crystal  symmetry  system  functional  volume [Å³ per atom]  experiment
TiCu<sub>2</sub>BaSe<sub>4</sub>  #40  -  HSEsol  24.1  -
BaGe<sub>2</sub>As<sub>2</sub>  #105  -  r2SCAN+rVV10  26.5  volume = 26.26 Å³/atom (diffraction)
BaSrMnGaO5  Cm  -  r2SCAN+U+rVV10  14.0  -
MnVSi<sub>4</sub>  #123  without spin polarization  DFT-r2SCAN  11.9  -
AcCdInO4  Pnnm  -  DFT-r2SCAN  15.6  -
HfVO<sub>7</sub>As  #146  -  DFT-r2SCAN  17.9  -
Hg<sub>3</sub>Te<sub>2</sub>Br<sub>2</sub>  #199  -  r2SCAN+D3  31.7  volume = 31.01 Å³/atom (diffraction)
K5CuSb2  R-3m  -  r2SCAN+rVV10  34.9  -
CrBrCl  #109  -  r2SCAN+U  26.2  -
BiAgNa<sub>2</sub>  #216  without spin polarization  DFT-r2SCAN  23.6  -
Ba2PtSi3  P6/mmm  -  DFT-PBE  25.7  -
CdI2-type iron(II) iodide  -  -  r2SCAN+rVV10  31.5  -
Pb<sub>3</sub>Pd  #64  -  DFT-r2SCAN  26.1  -
ordered BaHf<sub>0.25</sub>Ti<sub>0.75</sub>O<sub>3</sub>  #8  -  r2SCANh  13.4  -
Mn<sub>2</sub>BaN<sub>2</sub>  #164  -  DFT-r2SCAN  14.8  -
Ti<sub>2</sub>HfB<sub>6</sub>  #191  -  DFT-r2SCAN  9.0  -
Ni<sub>2</sub>Rb<sub>2</sub>Cs<sub>5</sub>F<sub>11</sub>  #139  -  DFT-r2SCAN  20.2  -
AlCu<sub>3</sub>Pa<sub>2</sub>  #194  -  DFT-r2SCAN  17.0  -
SrPtGe3  I4mm  -  DFT-r2SCAN  20.6  -
rhombohedral BiI3  R-3  -  r2SCAN+D4  44.1  volume = 42.23 Å³/atom (diffraction)
Ru3Rh5  Cmmm  -  DFT-PBE  13.9  -
La<sub>3</sub>Ge  #63  -  DFT-r2SCAN  32.8  -
TcFe<sub>2</sub>MnO<sub>6</sub>  #7  -  r2SCAN+U  10.7  -
BeMoN2  R3m  -  DFT-r2SCAN  8.8  -
CoBa<sub>4</sub>O<sub>5</sub>  #71  -  DFT-r2SCAN  18.6  -
Cs2O  Fm-3m  -  r2SCAN+rVV10  30.0  Cs2O (R-3m): volume = 33.10 Å³/atom (diffraction)
VHgF<sub>6</sub>  #2  -  r2SCAN+U  14.0  -
NbIrSr<sub>2</sub>O<sub>6</sub>  #11  -  DFT-r2SCAN  12.7  -
Cs2NaFeBr6  Fm-3m  -  r2SCAN+rVV10  31.7  -
Cu<sub>3</sub>PdBa<sub>2</sub>  #191  -  DFT-r2SCAN  24.8  -
BiAuSe2  P-3m1  -  HSEsol  24.0  -
AgBS<sub>2</sub>  #122  -  DFT-PBE  16.4  -